{"compound": "Cs2AuGaI6", "space_group": "P4/mmm", "method": "MACE-MPA-0 (machine-learned potential)", "remark": "without LO-TO splitting", "highest zone-center phonon [cm⁻¹]": 123}
{"compound": "Nb2CrSi6", "space_group": "C222", "method": "MACE-MPA-0 (machine-learned potential)", "remark": "without LO-TO splitting", "highest zone-center phonon [cm⁻¹]": 423}
{"compound": "Al3AsSb2", "space_group": "Imm2", "method": "DFT (LDA)", "remark": "without LO-TO splitting", "highest zone-center phonon [cm⁻¹]": 348}
{"compound": "wurtzite gallium mononitride", "method": "DFT (r2SCAN)", "remark": "without LO-TO splitting", "highest zone-center phonon [cm⁻¹]": 697, "observed": "highest zone-centre phonon 692 cm⁻¹ (300 K, inelastic x-ray scattering)"}